Computed values

With r2SCAN+rVV10, we obtain for ordered ZnPtW1.5Mo0.5S8 [Cmm2] an incompressibility of 18 GPa.
Calculations on Ni4CuGa3 intermetallic [Im-3m] with r2SCAN meta-GGA yield a density ρ of 9.06 g/cm³, an E_compound − E_competing phases of 35 meV atom⁻¹, an energy of cohesion of 4.18 eV atom⁻¹ and a density of states at the Fermi level of 0.52 per eV per atom.
Calculations on In2AsSe [P-3m1] with r2SCAN+rVV10 yield a theoretical band gap of 0.10 eV.
With a learned potential (on structures that it relaxed and DFT didn't), we obtain for Na2Li2ZnTeO6 [C2/m] (ion: O, by: vacancy, directions: 1) an E_m(V_O) along the lowest-barrier path (MLIP) of 2.41 eV.
Calculations on Sc9Co4Ga2Ge [P4/mmm] with r2SCAN meta-GGA yield an incompressibility of 83 GPa.
With r2SCAN+rVV10, against HSE06's band edges, we obtain for hydrogen in an interstitial position (H_i) in chalcopyrite CuGaS2 a depth of the donor charge transition level from the CBM of 0.98 eV, an acceptor ionisation energy (E_A − E_V) of 1.22 eV and an energy separation between the deepest defect level and the nearest band edge of 0.98 eV.
Calculations on Ca7PbNb8F48 (calcium lead niobium fluoride) [R3m] with r2SCAN meta-GGA yield a cell volume per atom of 19.0 A^3/atom.
With HSE06 hybrid DFT, we obtain for NdCuO2 [R-3m] (remark: 4f levels left out) a theoretical direct gap E_g^dir of 3.86 eV. As measured, NdCuO2 (R-3m) has an optical gap of 3.14 eV (powder).
Calculations on Ba8Zr3Sb4O24 [Cmmm] with r2SCAN meta-GGA yield an enthalpy of formation of -2.84 eV atom⁻¹.
With r2SCAN meta-GGA, we obtain for the (11-20) surface of Li2WO4 [R-3] a surface energy per unit area of 0.47 J/m².
With a learned potential, on slabs that it relaxed and DFT didn't, we obtain for KGaSi2Te6 [I4/mcm] an area-weighted surface energy of the Wulff shape (MLIP-relaxed slabs, no DFT relaxation) of 0.24 J/m², a relative area of the predominant {hkl} family on the equilibrium crystal shape (ECS), from MLIP-optimized slabs without DFT reoptimization of 44 %, a Wulff shape flatness (MLIP-relaxed slabs, no DFT relaxation) of 1, an elongation of the equilibrium crystal shape from slabs relaxed with a machine-learned potential rather than DFT of 3.02 and a Wulff particle sphericity Ψ (surface slabs relaxed by a machine-learning force field, not DFT) of 0.82.
Calculations on HgIr2Se4 (mercury iridium selenide) [P2/m] with r2SCAN meta-GGA yield an incompressibility of 40 GPa.